{"formula": "nickel monoaluminide(501) surface", "sg": "Pm-3m, No. 221", "case": "off-axis (100) (Al termination), non-reconstructed, step termination of lowest PBEsol energy at midpoint μ, min. coordination 8 at Al, aluminum deficiency of 0.5 atoms/period after accounting for bulk and terraces", "xc": "RPBE on rescaled PBEsol geometries", "remark": "not checked against measurements", "work function [eV]": 4.03, "measured": "NiAl (CsCl structure (B2), Pm-3m): work function 4.81 eV ((110) face, photoemission low-energy cutoff)"}
{"formula": "isolated neutral Co–Bi atom pair", "case": "lowest electronic state found, unrestricted calculation", "xc": "scalar-relativistic Hartree-Fock", "remark": "unlike r2SCAN's", "net number of unpaired spins (1 Å apart)": 0.00, "net number of unpaired spins (1.3 Å apart)": 4, "net number of unpaired spins (1.4 Å apart)": 4, "net number of unpaired spins (1.6 Å apart)": 4, "net number of unpaired spins (2.2 Å apart)": 2}
{"formula": "slab model of the orthorhombic Pca21 HfO2 (001) surface (free-standing, 12 cation layers)", "case": "polar along c, added OH⁻/H⁺ ion pairs at 1 per 26 Å² cell, anion on the positive face and cation on the negative", "xc": "r²SCAN+rVV10", "remark": "not checked against measurements", "spacing between cation layers 7 and 8 (counted from the polarization's positive face) [Å]": 2.513, "spacing between cation layers 8 and 9 (counted from the polarization's positive face) [Å]": 2.514, "spacing between cation layers 9 and 10 (counted from the polarization's positive face) [Å]": 2.512, "spacing between cation layers 10 and 11 (counted from the polarization's positive face) [Å]": 2.529, "spacing between cation layers 11 and 12 (counted from the polarization's positive face) [Å]": 2.487}
{"formula": "InGaZnO4 (amorphous, OH coverage 6.9 nm⁻²)", "case": "reaction O-H* + SiCl4 → O-SiCl3* + HCl (first ligand exchange), simulation cell of area 1.16 nm²", "xc": "rev-vdW-DF2//r²SCAN+rVV10", "remark": "not checked against measurements; one patch of a glass that a learned potential made", "adsorption energy before reaction (negative if bound) [eV]": -0.91, "reaction energy (from the separated reactants to the separated products) [eV]": -0.82, "reaction energy (from the separated reactants to the adsorbed products, before desorption) [eV]": -1.10, "desorption energy of the gaseous product [eV]": 0.28}
{"formula": "the aqueous equilibrium [Zn(NH3)(H2O)5]²⁺ ⇌ [Zn(NH3)(OH)(H2O)3]⁺ + H2O + H⁺", "xc": "ωB97M-V/C-PCM//B3LYP-D4 with no outer waters and a literature proton hydration energy", "remark": "the same calculation in ωB97M-V/SMD missed its lab check", "pKa at 25 °C": 6.5}
{"formula": "SiO2(101) surface (α-cristobalite) bearing 4.9 OH/nm² as single silanols", "case": "reaction O-HfCl3* + HCOOH → O-HfCl2(O2CH)* + HCl (co-reactant's ligand exchange; following O-H* + HfCl4 → O-HfCl3* + HCl; the grafted Hf is bonded to one O and one OH of the surface), surface supercell of 1.63 nm²", "xc": "RPBE//r²SCAN+rVV10", "remark": "not checked against measurements", "adsorption energy before reaction (negative if bound) [eV]": -0.32, "reaction energy (from the separated reactants to the separated products) [eV]": 0.18, "reaction energy (from the separated reactants to the separated products, at the best site found) [eV]": 0.08, "reaction energy (from the separated reactants to the adsorbed products, before desorption) [eV]": 0.26, "desorption energy of the gaseous product [eV]": -0.08}
{"formula": "otherwise H-passivated Si(001)-2×1 surface with rebonded SB steps", "case": "reaction GeCl2(g) → GeCl2* (addition to dangling bonds; the Ge atom bridges the two sites) at the two atoms of the upper terrace's last dimer (bare Si and bare Si), surface supercell of 4.73 nm²", "xc": "RPBE//r²SCAN+rVV10", "remark": "not checked against measurements", "reaction energy (from the separated reactants to the product) [eV]": -1.15}
{"formula": "amorphous InGaZnO_x (In/Ga/Zn molar ratio 3/1/2)", "case": "O atom (bonded to 2 In and 1 Zn; 3.22 Å from the defect) at an O vacancy (charge 0; the missing O was bonded to 3 In; nearest metals In at 1.8 Å, In at 1.8 Å, In at 2.1 Å, Ga at 3.6 Å and Zn at 3.7 Å)", "xc": "DFT (r2SCAN)", "remark": "such values missed their lab check; a learned potential made the glass", "quadrupole coupling C_Q of ¹⁷O [MHz]": 3.46, "field-gradient asymmetry η": 0.43}
{"formula": "dimethylaluminum chloride (DMAC) adsorbed on Cl-terminated Ge(111) with one Cl per outermost Ge atom", "case": "undissociated, 0.80 molecules/nm²", "xc": "rev-vdW-DF2//r²SCAN+rVV10", "remark": "not checked against measurements; counts from the monomer, though the vapour can be largely dimers", "adsorption energy (negative if bound) [eV]": -0.34}
{"formula": "single Y atom on defective monolayer h-BN (divacancy, free-standing)", "case": "relaxed adsorption geometry", "xc": "r²SCAN+rVV10", "remark": "this method missed its lab check", "distance from the sheet's mid-plane [Å]": 1.55}
{"formula": "zincblende Ge0.5Si0.5", "case": "C interstitial", "xc": "hybrid DFT (HSE06)", "remark": "a lower state may be missing; this method missed its lab check", "transition level above valence band (+1/0) [eV]": 0.30, "transition level below conduction band (+1/0) [eV]": 0.80, "transition level above valence band (0/-1) [eV]": 0.91, "transition level below conduction band (0/-1) [eV]": 0.18}
{"formula": "gas-phase dissociation Ta(NtBu)Cl → TaCl + NtBu", "xc": "r²SCAN-D4//ωB97X-D3(BJ)", "remark": "not checked against measurements; includes a large, rough spin-orbit shift; a ground state's spin is unsure", "bond dissociation energy at 0 K [eV]": 6.10}
{"formula": "gas-phase dissociative ionization e⁻ + GaCl2(OtBu) → GaCl(OtBu) + Cl⁺ + 2 e⁻", "xc": "ωB97M-V//ωB97X-D3(BJ)", "remark": "not checked against measurements", "thermochemical threshold energy at 0 K [eV]": 17.18}
{"formula": "substitutional Cl at the O site in a-InGaZnO with In:Ga:Zn = 1:3:2", "case": "averaged over sites", "xc": "hybrid DFT (HSE06)", "remark": "a learned potential made the glass; not checked against measurements", "reaction energy of filling the O vacancy (negative if favourable) (from ½Cl2, charge 0 when empty and +1 when filled, Fermi level at the conduction band minimum) [eV]": -0.95, "reaction energy of filling the O vacancy (negative if favourable) (from ½Cl2, charge +2 when empty and +1 when filled, Fermi level at the conduction band minimum) [eV]": -1.62}
{"formula": "CH3CH(CH3)NH(a) → CH3CH(CH3)N(a) + H(a) on the Si-terminated (111) face of CoSi2", "xc": "harmonic transition-state theory on optB88-vdW//rev-vdW-DF2", "remark": "the same calculation in rev-vdW-DF2 missed its lab check on barriers", "log10 of the forward rate constant in s⁻¹ (200 °C)": -0.7, "log10 of the forward rate constant in s⁻¹ (300 °C)": 1.8, "log10 of the forward rate constant in s⁻¹ (400 °C)": 3.5, "log10 of the backward rate constant in s⁻¹ (300 °C, per site at unit coverages)": 6.7}
{"formula": "gaseous Ru(O2CH)2", "case": "name: bis(formato)ruthenium", "xc": "r²SCAN-D4//ωB97X-D3(BJ)", "remark": "not checked against measurements; a ground state's spin is unsure", "adiabatic electron affinity [eV]": 1.29, "anion vertical detachment energy [eV]": 1.39}